First-principles data

When a neutral vacant S site (next to 1 Hg and 3 Zn) in CdHg2S4Zn (R3m) (simulation box of 32 atoms) is calculated with evGW0@PBEsol, the calculated width of the largest electronic gap close to E_F is 1.229 eV and the calculated E_LUMO − E_HOMO is 1.229 eV.
We ran HSE06+D3(BJ) on a Te atom occupying an I lattice site (next to 1 Li and 2 Sc) in I4LiSc (C2/m) (1 in every 24 substituted) (remark: doubtful) and found that its calculated width of the largest electronic gap close to E_F is 1.266 eV.
When CsLa2O4Rb (P-6m2) is calculated with HLE16, the calculated width of the largest electronic gap close to E_F is 2.559 eV and the calculated E_LUMO − E_HOMO is 2.559 eV.
When Li2O6TeTi (Pnn2) is measured, the band gap is 3.67 eV. We ran LC-ωPBE on Li2O6TeTi (R3) and found that its calculated width of the largest electronic gap close to E_F is 9.507 eV and its calculated E_LUMO − E_HOMO is 9.507 eV.